Computed values

| compound | symmetry | case | measured | theory | result |
|---|---|---|---|---|---|
| ReMoO6 | Amm2 | - | - | LDA+U | calculated band gap 0.00 eV |
| cobalt ditelluride | #194 | - | CoTe2 (Pnnm): volume = 21.60 Å³/atom (diffraction) | rev-vdW-DF2 | volume 23.1 Å³/atom |
| Ru-Rh-Co-Al compound Ru3RhCo2Al6 | #65 | +0.8% biaxial strain parallel to (001) | - | r2SCAN | density of states within about 0.4 eV of the Fermi level 0.517 states/eV per atom; energy relative to the unstrained cell 2.039 meV/atom; mean in-plane stress, positive in tension 3.309 GPa |
| indium gallium antimonide (InGaSb2) | #156 | ε_[11-20] = -2.4%, uniaxial | - | PBEsol | mean transverse strain 0.614 % |